trirutile CoTa2O6: theory against experiment

### Lattice constant a
| source | value | notes |
|---|---|---|
| measured | 4.736 Å | powder, neutron diffraction |
| measured | 4.73 Å | trirutile |
| HSE06 | 4.748 Å | calculated |
| PBE+U | 4.799 Å | calculated |
| r2SCANh | 4.735 Å | calculated |
| r2SCAN | 4.749 Å | calculated |
| r2SCAN+rVV10 | 4.732 Å | calculated |
| RPBE | 4.847 Å | calculated |
| r2SCAN0 | 4.72 Å | calculated |
| r2SCAN+U | 4.749 Å | calculated |
| PBE | 4.803 Å | calculated |
| PBE0 | 4.747 Å | calculated |
| LDA | 4.706 Å | calculated |
| r2SCAN+D3 | 4.745 Å | calculated |
| r2SCAN+D4 | 4.738 Å | calculated |
| PBEsol | 4.753 Å | calculated |

### Static dielectric constant
| source | value | notes |
|---|---|---|
| measured | 29 | ceramic, at microwave frequency |
| revPBE | 41.1 | calculated |
| RPBE | 42.4 | calculated |
| PBE | 38.1 | calculated |
| HSEsol | 28.3 | calculated |
| r2SCAN+U, with HSE06's ε∞ | 30.6 | calculated |
| BLYP | 40.5 | calculated |
| r2SCAN+U and HSE06 | 30.6 | calculated |
| r2SCAN+rVV10, with HSE06's ε∞ | 30.1 | calculated |
| r2SCAN+D3, with HSE06's ε∞ | 31.2 | calculated |
| r2SCAN+D4, with HSE06's ε∞ | 30.7 | calculated |
| r2SCAN, with HSE06's ε∞ | 31.1 | calculated |
| PBE+U | 35.2 | calculated |

### Volume
| source | value | notes |
|---|---|---|
| measured | 11.43 Å³/atom | diffraction |
| r2SCAN0 | 11.3 Å³/atom | calculated |
| PBE | 11.69 Å³/atom | calculated |
| HSE06 | 11.45 Å³/atom | calculated |
| HSEsol | 11.2 Å³/atom | calculated |
| revPBE | 11.91 Å³/atom | calculated |
| PBE+U | 11.77 Å³/atom | calculated |
| LDA | 10.93 Å³/atom | calculated |
| PBEsol | 11.3 Å³/atom | calculated |
| r2SCAN | 11.41 Å³/atom | calculated |
| r2SCANh | 11.37 Å³/atom | calculated |
| PBE0 | 11.45 Å³/atom | calculated |
| BLYP | 12.03 Å³/atom | calculated |
| B3LYP | 11.74 Å³/atom | calculated |
| r2SCAN+D4 | 11.36 Å³/atom | calculated |